compound; space group; system; functional; remark; result; experimental value
Pt2MgCaO6; R3, No. 146; -; AM05; -; calculated smallest valence-to-conduction band gap at the same k-point 1.046 eV; -
AgV3Hf2; R-3m, No. 166; -; DFT (PBEsol); without LO-TO splitting; highest-frequency Γ mode without LO–TO splitting 310 cm⁻¹; -
IBrCl2; P-1; at 8 GPa; HSE06+D3; without LO-TO splitting; highest-frequency Γ mode without LO–TO splitting 349 cm⁻¹; -
Ba2CaTe3; P-3m1; -; PET-OMat-S (machine-learned potential); -; "second-order elastic constant C44 24.38 GPa; polycrystalline Poisson's ratio ν (Hill average) 0.255; polycrystalline P-wave velocity 3.381 km s⁻¹; transverse elastic wave velocity in the polycrystal 1.938 km s⁻¹; θD from the mean sound velocity 186.8 K"; -
half-Heusler CoZrAs; -; -; PET-OMat-S (machine-learned potential); -; "polycrystalline P-wave velocity 5.700 km s⁻¹; transverse elastic wave velocity in the polycrystal 3.321 km s⁻¹; θD from the mean sound velocity 430.2 K"; -
Hg2MgSSe2; Cmc2_1, No. 36; -; DFT (r2SCAN); -; average electron effective mass 0.10 m_e; -
Sn2GaAgBa; I-4m2, No. 119; -; optB88-vdW; -; density of electronic states g(E) within roughly 0.2 eV on either side of the Fermi level 0.309 states/eV per atom; -
magnesiocoulsonite (V2MgO4); -; -; r²SCAN+rVV10; not the ground state; cell volume per atom 10.5 Å³/atom; volume 10.66 Å³/atom (diffraction)
Ir4CaSrGe4; Cmmm, No. 65; biaxially strained by +1.5% in the (001) plane, cell otherwise fixed; DFT (r2SCAN); without LO-TO splitting; highest-frequency Γ mode without LO–TO splitting 246 cm⁻¹; -
Cu4Nb; I4/m, No. 87; -; MS1; -; cell volume per atom 12.6 Å³/atom; -
Y5LaCl6; Cm, No. 8; -; DFT (LDA); -; calculated energy band gap 0.00 eV; -
Ag2HgSnS4; I-42m; +1% uniaxial strain along [001]; DFT (PBEsol); -; "E_strain 0.198 meV per atom; tension-positive uniaxial stress 0.269 GPa"; -
Zn2MgSeTe2; P3m1, No. 156; cell parameters taken from CdZn2SeTe2; PBEsol+U; -; calculated smallest valence-to-conduction band gap at the same k-point 0.823 eV; -
SnAu5; R32, No. 155; -; DFT (LDA); -; density of electronic states g(E) within roughly 0.2 eV on either side of the Fermi level 0.264 states/eV per atom; -
Li2KAs; R3m, No. 160; -; DFT (PBEsol); -; enthalpy of formation -0.57 eV per atom; -
MoY2O2; I4/mmm, No. 139; -; WC; not the ground state; calculated energy band gap 0.00 eV; -